{"compound": "monoclinic HgLiO", "space_group": "C2/c", "system": "under an applied pressure of 2.5 GPa", "method": "SevenNet-0+D3(BJ) (machine-learned potential)", "volume [Å³ per atom]": 14.3}
{"compound": "trigonal Ga3B3N5As", "space_group": "P3m1", "method": "r2SCAN", "density of states within about 0.4 eV of the Fermi level [states/eV per atom]": 0.099}
{"compound": "tetragonal ordered Si0.5Ge0.25Sn0.25", "space_group": "P-4m2", "system": "under biaxial strain of -2% in the (001) plane", "method": "revPBE", "volume [Å³ per atom]": 25.0}
{"compound": "orthorhombic W3NbSe8", "space_group": "Imm2", "method": "GFN1-xTB (tight binding)", "volume [Å³ per atom]": 18.5}
{"compound": "hexagonal SnPbNa2", "space_group": "P63/mmc", "method": "r2SCAN", "remark": "doubtful", "density of states within about 0.2 eV of the Fermi level [states/eV per atom]": 0.362}
{"compound": "tetragonal LiAgSe", "space_group": "P4/mmm", "system": "same cell size and shape as InLiSe", "method": "r2SCAN", "density of states within about 0.2 eV of the Fermi level [states/eV per atom]": 0.308, "mean Fermi velocity [10⁵ m/s]": 4.900}
{"compound": "IrPt2NiSi4", "space_group": "Pm", "method": "PET-OMat-S (machine-learned potential)", "volume [Å³ per atom]": 14.4}
{"compound": "tetragonal RuZrSr2O6", "space_group": "I4/m", "method": "PBEsol", "volume [Å³ per atom]": 12.8}
{"compound": "K3B2V3O12", "space_group": "P-62m", "method": "r2SCAN", "magnetic moment [μB per atom]": 0.00}
{"compound": "rhombohedral SnCd2GeO6", "space_group": "R3", "system": "under biaxial strain of -0.5% in the (0001) plane", "method": "PBE+D3+SOC", "hole mass (harmonic mean over directions) [m_e]": 1.992}
{"compound": "rhombohedral iron palladium", "space_group": "R-3m", "method": "EAM (force field)", "elastic constant C44 [GPa]": 46.02, "Poisson's ratio (Hill average)": 0.361, "longitudinal speed of sound in a polycrystal [km/s]": 4.888, "transverse speed of sound in a polycrystal [km/s]": 2.282, "elastic Debye temperature [K]": 323.1}
{"compound": "NbMo2ReS8", "space_group": "P3m1", "method": "LDA", "remark": "doubtful: it includes the strain energy of another functional's geometry", "formation energy [eV per atom]": -1.06}
{"compound": "B2 nickel monoaluminide", "space_group": "Pm-3m", "system": "under an applied pressure of 2 GPa", "method": "PBEsol", "lattice constant a [Å]": 2.852, "density [g/cm³]": 6.133, "mean distance to the nearest neighbour [Å]": 2.470, "shortest distance from Ni to its first shell of neighbours [Å]": 2.470, "longest distance from Ni to its first shell of neighbours [Å]": 2.470, "change in volume [%]": -1.119, "lab value": "NiAl (B2, Pm-3m) at ambient pressure: a = 2.881 Å, density 5.9 g/cm³"}
{"compound": "NiAuSi4", "space_group": "P4/mmm", "system": "at 6 GPa", "method": "PBEsol", "remark": "doubtful", "density of states within about 0.2 eV of the Fermi level [states/eV per atom]": 0.360}
{"compound": "orthorhombic Sn8CuPd", "space_group": "C222", "method": "revPBE", "volume [Å³ per atom]": 25.8}
{"compound": "tetragonal vanadyl molybdate", "space_group": "P4/n", "method": "rSCAN", "largest spin moment on one atom [μB]": 0.962, "lab value": "ordered moment 0.41 μB (for V, 2 K, neutron powder diffraction)"}